Calculated properties

Tl3AsSeS2 [Cm] / r2SCAN / V/N: 28.6 A^3/atom
HfTiCN [#160] / PET-OMAD-S (machine-learned potential) / V/N: 10.7 A^3/atom
ordered In₁.₂₅Ga₀.₇₅O₃ [#1] / SevenNet-0 (machine-learned potential) / V/N: 11.6 A^3/atom
Ga2NP [Pmn21] / LDA / V/N: 15.0 A^3/atom
rock-salt tin telluride [#225] / PBEsol / V/N: 31.1 A^3/atom; vs experiment: volume 31.11 Å³/atom (diffraction)
Ga₃In₂AsN₄ [#1] / r2SCAN / V/N: 14.8 A^3/atom
PdPtSi₂ [#31] / PBE / V/N: 15.3 A^3/atom
ZnPS₃ [#12] / PET-OMat-S+D3(BJ) (machine-learned potential) / V/N: 19.5 A^3/atom
ordered Cd₀.₂Zn₀.₈Se [#160] / PET-OMat-S (machine-learned potential) / V/N: 24.8 A^3/atom
LaYO3 [P-3m1] / r2SCAN / V/N: 15.0 A^3/atom
TiO2 [P42/nmc] / PET-OMAD-S (machine-learned potential) / V/N: 9.6 A^3/atom; vs experiment: TiO2 (P42/mnm): volume 10.39 Å³/atom (300 K, diffraction)
VTiO₄ [#65] / MACE-MPA-0 (machine-learned potential) / V/N: 10.6 A^3/atom